{"compound": "wurtzite indium(III) antimonide", "method": "PBE+D3(BJ)", "shear modulus (Hill average) [GPa]": 19.12, "Young's modulus (Hill average) [GPa]": 49.66, "elastic constant C11 [GPa]": 68.78, "elastic constant C12 [GPa]": 30.97, "elastic constant C13 [GPa]": 22.00, "elastic constant C33 [GPa]": 82.84, "expt.": "InSb (F-43m): shear modulus 22.1 GPa (isotropic average of measured elastic constants); InSb (zincblende, F-43m): Young's modulus 61.9 GPa (isotropic polycrystal average)"}
{"compound": "Hf2LaKO6", "space_group": "#123", "method": "PBEsol", "shear modulus (Hill average) [GPa]": 97.52, "Young's modulus (Hill average) [GPa]": 247.7, "elastic constant C11 [GPa]": 345.8, "elastic constant C12 [GPa]": 71.24, "elastic constant C13 [GPa]": 101.3}